Crystal, Symmetry, Case, measured, Functional, Remark, Result
sulvanite NbCu3S4, P-43m, -, "volume 20.80 Å³/atom (294 K, diffraction)", GGA-PBEsol, -, mean atomic volume 19.9 Å3/atom
InGaAlAs3 (indium gallium aluminum arsenide), Cm, -, -, GGA-PBE, -, formation enthalpy -0.35 eV/atom
InBr (indium bromide), Cmcm, +2% uniaxial strain along [100], unstrained InBr (Cmcm): volume 32.67 Å³/atom (diffraction), LDA, -, mean atomic volume 28.5 Å3/atom
GeSiP2O, Cc, -, -, GGA-PBEsol, -, computed lowest direct bandgap 1.240 eV
K4Co8Sn, C2/m, -, -, GGA-PBE, -, mean atomic volume 21.6 Å3/atom
Hf-Ti compound HfTi3, P4/mmm, +4.5% shear strain between [110] and [001], -, GGA-PBE, -, electronic DOS in a window of about ±0.2 eV centered on the Fermi energy 1.776 states/eV per atom; total energy per atom referenced to zero strain 6.944 meV/atom; shear stress σ_s 2.592 GPa
rock-salt RbCl, Fm-3m, -3% biaxial strain in the (001) plane, "unstrained RbCl (NaCl type, Fm-3m): static permittivity 5", GGA-PBEsol, -, static dielectric constant κ 5.1
Ni3CoGe2Si2, Pm, +1.5% biaxial strain in the (001) plane, -, PET-MAD-S 1.6 (machine-learned potential), -, total energy per atom referenced to zero strain 4.178 meV/atom; average in-plane stress (σ_xx + σ_yy)/2 (tensile > 0) 3.436 GPa
magnesite (MgCO3), -, -, -, PBE+U, -, computed band gap 5.03 eV
cubic BN, -, "-2.4% biaxial strain in the (001) plane, other dimensions held", "unstrained BN (zinc blende (cubic), F-43m): highest zone-centre phonon 1056 cm⁻¹ (Raman scattering)", GGA-PBE, without LO-TO splitting, ω_max(Γ) 1093 cm^-1
RuSbS, P21/c, +1.5% uniaxial strain along [010], -, PET-MAD-S 1.6 (machine-learned potential), -, "total energy per atom referenced to zero strain 3.351 meV/atom; uniaxial stress (+ tensile, − compressive) 3.763 GPa"
Au-Sn compound AuSn4, Ccce, -, "a = 6.547, b = 11.757, c = 6.496 Å (X-ray diffraction, on the paper's own axes); AuSn4 (η, PtSn4 type, Aea2): density 9.2 g/cm³", LDA, -, unit-cell edge length a 6.499 angstrom; lattice constant b 11.67 angstrom; lattice parameter c 6.394 angstrom; theoretical density 9.202 g/cm³; nearest-neighbor distance averaged over all atoms 2.838 angstrom